{"formula": "hexagonal zinc monosulfide", "case": "from an initial WZ structure", "xc": "r2SCAN meta-GGA", "static dielectric constant": 8, "experimental value": "ZnS (F-43m): static permittivity 8.9 (300 K, oscillator fit to infrared reflectivity)"}